compound; space group; theory; formation enthalpy [eV atom⁻¹]; measured
CdAu₅; F-43m, cubic; PET-OMat-S (machine-learned potential); 0.00; -
Al₄PSb₃; R3m, rhombohedral; PBE+D3; -0.24; -
TaNbW2; P4/mmm; DFT-PBEsol; -0.07; -
RuRh3; Pm-3m; DFT-PBEsol; 0.04; -
AgCu₂In; P-6m2, hexagonal; DFT-r2SCAN; 0.20; -
MoRuN; P4/nmm, tetragonal; DFT-r2SCAN; -0.10; -
W₂AlN; P6₃/mmc, hexagonal; PET-OMAD-S (machine-learned potential); -0.11; -
B3P2Sb; Imm2; PET-OMat-S (machine-learned potential); -0.08; -
ZrWC; P3m1, trigonal; DFT-r2SCAN; -0.42; -
AlIn2N2P; I-4m2; revTPSS; -0.26; -
MgZnSe2; P3m1; revPBE; -0.95; -
rock salt NaF; -; DFT-PBE; -2.72; formation enthalpy = -576.6 kJ/mol (villiaumite)
Li₄Zn₄PN₃; P-43m, cubic; WC; -0.41; -
AgRu₃; I4/mmm, tetragonal; PET-OMat-S (machine-learned potential); 0.55; -
GaAl₂P₂As; I-4m2, tetragonal; BLYP+D3; -0.73; -
PdIn; Pm-3m, cubic; DFT-r2SCAN; -0.57; formation enthalpy = -122.8 kJ/mol (powder, 320 K, liquid-tin solution calorimetry)
LiMgN; F-43m; DFT-PBEsol; -0.73; -
A15 Nb₃Sn; -; revPBE; -0.13; NbSn0.3333 (alloy, Pm-3n): formation enthalpy = -21.59 kJ/mol (298 K, Knudsen effusion mass spectrometry at high temperature)
Sc₆InSnC₂; Fm-3m, cubic; vdW-DF2; -0.75; -
CdHgSe2; P-4m2; DFT-r2SCAN; -0.49; -
K4H3I; Pm-3m; DFT (LDA); -0.53; -
Sr₄TeSe₃; Pm-3m, cubic; DFT-PBEsol; -1.95; -
TiNbB; P3m1, trigonal; PET-MAD-S 1.6 (machine-learned potential); -0.32; -
MoIr; P-3m1; DFT-PBE; -0.07; -